[PET-MAD-S 1.6 (machine-learned potential)] CsCdF2I [Pmmm]: wavenumber of the lowest-lying optical phonon at the Brillouin zone centre (negative if imaginary) = 25.44 cm^-1
[PBEsol] CuBS2 [I-42d], +2.4% biaxial strain in the (001) plane, other dimensions held: conduction-band effective mass = 0.44 m0
[PBE+D3(BJ)] Ag₂H₂PCl [Amm2, orthorhombic], at 6 GPa: volume = 13.0 Å³ per atom
[PW91] NbNi₉Ga₂ [P4/mmm, tetragonal], +2% biaxial strain in the (001) plane, other dimensions held (remark: doubtful: the average over energy may be far from the value at the Fermi level itself, and can even change the other way): density of states N(E) averaged over approximately EF ± 0.4 eV = 0.574 states/eV per atom
[PET-OMAD-S+D3(BJ) (machine-learned potential)] S [P3121] (remark: doubtful: it relaxed to a cell whose proportions differ from the given one's by over 8%): wavenumber of the lowest-lying optical phonon at the Brillouin zone centre (negative if imaginary) = 180.8 cm^-1
[PBEsol] K3ClBr2 [P3m1], P3m1 order with 12% unlike pairs: E_form = -1.86 eV per atom
[LDA] GaAl₂Sb₃ [Cm, monoclinic], Cm order (remark: doubtful: it includes the strain energy of another functional's geometry): E_form = -0.14 eV per atom
[PBEsol] GaInY₂N₄ [P4/mmm, tetragonal]: volume = 13.0 Å³ per atom
[PBEsol] Mg₂ZrTiO₆ [P4/mmm, tetragonal] (remark: doubtful): hole effective mass (harmonic mean over directions) = 1.668 m0
[LDA] InAl₂NP₂ [I4̄m2, tetragonal]: E_form = -0.57 eV per atom
[PBEsol] ZrSeTe, sheet, -0.8% uniaxial strain in its plane, at right angles to a shortest lattice vector: density of states N(E) averaged over approximately EF ± 0.2 eV = 0.286 states/eV per atom, strain-induced change in total energy = 0.396 meV/atom, 2D uniaxial stress σ (positive in tension) = -0.320 N/m
[PBE0@PBE] willemite-II Si₃N₄, +2% uniaxial strain along [001], other dimensions held: theoretical lowest direct band-gap energy E_dir = 6.348 eV; vs experiment: unstrained Si3N4 (γ, spinel, Fd-3m): band gap = 5.05 eV
[PBEsol] Ta3Si5 [P4/mmm]: E_form = 0.00 eV per atom
[PET-OMat-S (machine-learned potential)] MnPtNi6 [P4/mmm]: C44 = 116.2 GPa
[HSE06+D3(BJ)] Rb2PdI6 [Fm-3m]: theoretical band gap = 0.36 eV
[PBEsol] rutile SnO₂ [P4₂/mnm, tetragonal]: volume = 12.1 Å³ per atom; vs experiment: volume = 11.92 Å³/atom (diffraction)
[r2SCAN] Ta₄NbVN₆ [P6̄, hexagonal], at 2.5 GPa: density of states N(E) averaged over approximately EF ± 0.4 eV = 0.163 states/eV per atom
[MACE-MPA-0 (machine-learned potential)] TaMo [Cmmm, orthorhombic]: G_Hill = 83.33 GPa, E_Hill = 225.5 GPa, ν (Hill average) = 0.353, speed of sound (longitudinal, polycrystalline) = 5.184 km/s, transverse wave speed cT in a polycrystalline solid = 2.468 km/s, elastic-constant Debye temperature TD = 322.7 K
[PBE+U] NaV₆Au₂O₁₂ [P3̄, trigonal]: largest local spin magnetic moment μ_spin = 1.670 μ_B
[PBE+D3(BJ)] WTiSSe₃ [P3m1, trigonal], +1% biaxial strain in the (0001) plane: theoretical band gap = 0.00 eV
[PET-MAD-S 1.6 (machine-learned potential)] YSc₃GaN₅ [R3m, rhombohedral]: wavenumber of the lowest-lying optical phonon at the Brillouin zone centre (negative if imaginary) = 87.07 cm^-1
[r2SCAN] ZrTaMoSi₆ [P2, monoclinic]: density = 6.733 g/cc, ⟨dNN⟩ = 2.561 Å, lattice constant a = 4.781 Å, lattice constant b = 6.593 Å, c = 4.813 Å, angle β between the conventional lattice vectors a and c = 119.3 deg
[PET-OMat-S (machine-learned potential)] Mg₂Sc₂AlGaO₈ [Pm, monoclinic], +1.6% uniaxial strain along [100], other dimensions held: strain-induced change in total energy = 2.259 meV/atom, σ_uniaxial (tensile > 0) = 3.935 GPa
[Stillinger-Weber (force field)] Hg₄CdSeTe₄ [R3m, rhombohedral]: volume = 32.6 Å³ per atom